Formula	Symmetry	System	Theory	Remark	Result	experiment
IrBi2	C2/m	-	PBEsol	without LO-TO splitting	ω_max(Γ) 161 cm-1	-
MnAl₂Ge	Cmcm	(001)-oriented surface, film thickness 11.8 Å	PET-OMat-S (machine-learned potential)	-	specific surface energy 1.4 J/m2	-
Ta₂CrS₅Se	Cm	ultrathin sheet, 1 monolayer	PBEsol	-	mean density of states in a window of roughly ±0.2 eV centred on E_F 0.414 states/eV per atom; spin polarisation in the vicinity of the Fermi level -98.29 %; maximum spin magnetic moment on a single atom 2.190 μ_B	-
Zr₁₀Ga₃Bi₃	P6̄2m	neutral Bi-on-Zr antisite defect (BiZr) (next to 3 Bi, 2 Ga and 10 Zr), 32 atoms per supercell	r2SCAN	-	average outward breathing displacement of the defect's nearest neighbours 0.037 Å; maximum host-atom displacement 0.193 Å	-
K₂OsO₂Cl₄	I4/mmm	(101)-oriented surface, film thickness 10.8 Å	PBEsol	-	specific surface energy 0.1 J/m2	-
ZrPtAl	P6̄2m	-	r2SCAN	doubtful: the cells may differ in a second way, such as a distortion that only some of them made, so their differences needn't come from the stated change	mean density of states in a window of roughly ±0.4 eV centred on E_F 0.583 states/eV per atom	-
MnCoGa	I4mm	(100) surface, 4.4 Å film	HSE06	-	net magnetic moment μ 2.0 μB per atom	-
SrHfP₂	R3m	(112̄0)-oriented surface, film thickness 11.5 Å	r2SCAN	-	theoretical minimum direct band gap 0.338 eV	-
NaCl-type NaH	-	(001)-oriented surface, film thickness 14.3 Å	HSE06@PBE	-	electron affinity χ 0.8 eV	-
AgSb2Te4	R-3m	-	r2SCAN	-	mean density of states in a window of roughly ±0.2 eV centred on E_F 0.413 states/eV per atom	-
SrCrO₄	Imma	-	HSE06	-	atomic volume 15 Å³ per atom	SrCrO4 (P21/c): volume 14.26 Å³/atom (diffraction)
Ca3ZnAl3Ge2	P-62m	neutral Ca vacancy, 27-atom cell, from the pure elements	HSE06	doubtful: it includes the strain energy of another functional's geometry	formation enthalpy 2.3 eV	-
Sc₄AuSeS₂	P2/m	neutral Se vacancy (VSe), 32-atom simulation cell, with respect to the elemental phases	PET-MAD-S 1.6 (machine-learned potential)	-	formation enthalpy 3.9 eV	-
Ti₃WGeSi₇	P2	neutral Ti vacancy (VTi) (next to 10 Si, 2 Ti and 2 W), 36 atoms per supercell	PBEsol	-	mean density of states in a window of roughly ±0.4 eV centred on E_F 0.346 states/eV per atom	-
1T'-WTe2	P21/m	sheet, 2 layers	optB88-vdW	-	mean density of states in a window of roughly ±0.2 eV centred on E_F 0.175 states/eV per atom	-
Rb₂PtTe₂	Immm	(100)-oriented surface, film thickness 8.0 Å	HISS+SOC	-	work function φ 3.4 eV	-